NbMoCN in R3m (-1% biaxial strain in the (0001) plane) was studied in WC, where its density of states within about 0.2 eV of the Fermi energy equals 0.379 states/eV per atom, its average Fermi velocity equals 5.380 10⁵ m/s, its strain energy Es equals 3.935 meV/atom and its mean in-plane stress (negative in compression) equals -5.805 GPa.
Within r2SCAN meta-GGA, TiNbS3Te in P3m1 is found to have a density of states within about 0.2 eV of the Fermi energy of 0.618 states/eV per atom.
CoPdSi2 in P21 was studied in DFT (PBE), where its density of states within about 0.2 eV of the Fermi energy equals 0.439 states/eV per atom.
Within DFT (PBEsol), MnFeNi6 in P4/mmm (-1% (001) biaxial strain) is found to have a density of states within about 0.2 eV of the Fermi energy of 0.763 states/eV per atom, a spin polarization around the Fermi energy of -32.29 %, a maximum atom-resolved spin moment of 3.181 μ_B, a strain energy Es of 1.954 meV/atom and a mean in-plane stress (negative in compression) of -2.973 GPa.
Within DFT-LDA, Ti6GaAs in P-6m2 (+1% biaxial strain in the (0001) plane) is found to have a density of states within about 0.2 eV of the Fermi energy of 0.926 states/eV per atom.
Within r2SCAN meta-GGA, PtIn2 in Fm-3m is found to have a density of states within about 0.2 eV of the Fermi energy of 0.366 states/eV per atom and an average Fermi velocity of 11.84 10⁵ m/s.
Within WC, Mn6RuPtO2 in P4/mmm is found to have a density of states within about 0.2 eV of the Fermi energy of 0.902 states/eV per atom, a spin polarization around the Fermi energy of 22.54 % and a maximum atom-resolved spin moment of 2.845 μ_B.
awaruite (Ni3Fe) was studied in DFT (PBEsol), where its density of states within about 0.2 eV of the Fermi energy equals 0.755 states/eV per atom, its average Fermi velocity equals 2.957 10⁵ m/s, its spin polarization around the Fermi energy equals -57.85 % and its maximum atom-resolved spin moment equals 2.917 μ_B. In experiments on it, the ordered moment is 2.75 μB (for Fe, neutron diffraction).
Within RPBE, Be5Zr in P6/mmm is found to have a density of states within about 0.2 eV of the Fermi energy of 0.256 states/eV per atom.
Within AM05, ZrCS in C2/m (+2% biaxial strain in the (001) plane, other dimensions held) is found to have a density of states within about 0.2 eV of the Fermi energy of 0.223 states/eV per atom.
B1 niobium carbide (-1.5% (111) biaxial strain) was studied in DFT (PBEsol), where its density of states within about 0.2 eV of the Fermi energy equals 0.355 states/eV per atom, its average Fermi velocity equals 8.219 10⁵ m/s, its strain energy Es equals 9.436 meV/atom and its mean in-plane stress (negative in compression) equals -9.317 GPa.
rock-salt ScS in Fm-3m was studied in PW91, where its density of states within about 0.2 eV of the Fermi energy equals 0.537 states/eV per atom and its average Fermi velocity equals 7.195 10⁵ m/s.
Within DFT (PBE), TiTaNbN3 in P3m1 is found to have a density of states within about 0.2 eV of the Fermi energy of 0.419 states/eV per atom.
Within DFT (PBE), Ga4AlNSb4 in Cm is found to have a density of states within about 0.2 eV of the Fermi energy of 0.095 states/eV per atom.
Within DFT (PBEsol), W3Co3Ge2Si in P-62m (with the lattice vectors of Ti3Co3Ge2Si) is found to have a density of states within about 0.2 eV of the Fermi energy of 1.203 states/eV per atom.
Within DFT (PBE), PbGe2 in P-3m1 (on the lattice of SnGe2) is found to have a density of states within about 0.2 eV of the Fermi energy of 0.141 states/eV per atom.